We ran HSE06@PBE on rutile MgF2 and found that its calculated minimum direct band gap is 9.342 eV. When MgF2 (P42/mnm) is measured, the band gap is 12.4 eV (reflectance). We ran r2SCAN on As substituting for O (site 3 of 3) in Ge3SiO8 in Cmmm (1 in 16) and found that its lattice parameter a is 6.925 Å, its b lattice parameter is 7.281 Å, its unit cell dimension c is 5.483 Å, its average distance from the dopant site to its 3 nearest neighbors is 2.422 Å and its volume change per atom is 28.83 %. When the rock-salt PbSe (110) surface (d_slab = 4.4 Å) is calculated with PBE, the valence band maximum below the vacuum level is 4.80 eV. We ran HSE06@PBE on an isolated sheet of Bi2Te2S in R3m, #160 (2-layer slab) (remark: doubtful) and found that its valence band maximum below the vacuum level is 4.85 eV. When a neutral N-site vacancy (next to 4 Ga) in ordered Ga0.75Al0.25N in Amm2, #38 (supercell of 32 atoms) is calculated with LDA (remark: doubtful), the M_tot per cell is 0.137 μB and the largest on-site spin moment is 0.017 μB. We ran PBEsol on the (100) surface of Cr2Tl in I4/mmm (4.5 Å film) (remark: doubtful) and found that its workfunction is 4.29 eV. When Sn substituting for Sb (next to 1 Al and 3 In) in In2Al3Sb2As3 in Cm (1 in 6) is calculated with r2SCAN, the lattice parameter a is 7.347 Å, the b lattice parameter is 4.246 Å, the unit cell dimension c is 17.79 Å, the average distance from the dopant site to its 4 nearest neighbors is 2.702 Å and the volume change per atom is -0.267 %. When the MoGe2 (001) surface in Pnma, #62 (d_slab = 8.5 Å) is calculated with PET-MAD-S 1.6 (machine-learned potential), the surface formation energy is 2.52 J/m². When SbAsI6 in R3, #146 is calculated with PET-OMAD-S+D3(BJ) (machine-learned potential), the average volume per atom is 34.5 A^3/atom. When a neutral N interstitial in InGa3N4 in P63mc (48-atom cell) is calculated with PBEsol, the calculated max. energy gap near EF is 0.831 eV and the calculated gap between the highest occupied and lowest unoccupied levels is 0.148 eV. In experiments on InGa3N4 (alloy, P63mc), the band gap is 2.55 eV (film, 105 nm, 295 K, optical transmission). We ran LDA on a neutral Te vacancy in Cd3Se2Te in Cmc21 (36-atom cell) and found that its calculated max. energy gap near EF is 0.984 eV and its calculated gap between the highest occupied and lowest unoccupied levels is 0.984 eV. When Al3Ga3As4P2 in Cm, #8 is calculated with PBE (remark: doubtful: it includes the strain energy of another functional's geometry), the mixing energy relative to AlGaAs2 and AlGaP2 in the Cm structure is 12.79 meV per atom. We ran PBE+D3(BJ) on the (100) surface of SrAl4 in I4/mmm (8.9 Å film) (remark: doubtful: it includes the strain energy of another functional's geometry) and found that its surface formation energy is 1.06 J/m². When the wurtzite InN (10-10) surface in P63mc, #186 (d_slab = 9.2 Å) is calculated with r2SCAN+rVV10, the electron affinity (EA) is 4.81 eV. As measured, InN (P63mc) has an electron affinity of 5.8 eV (approximate). We ran PBEsol on the CaGa (100) surface in Cmcm, #63 (d_slab = 3.9 Å) and found that its surface formation energy is 0.74 J/m². We ran PBE+D3(BJ) on a neutral Se-on-Bi antisite (site 2 of 2) in Bi2Sb2SeTe5 in Cm (30-atom cell, from the pure elements) and found that its defect formation energy is 1.35 eV.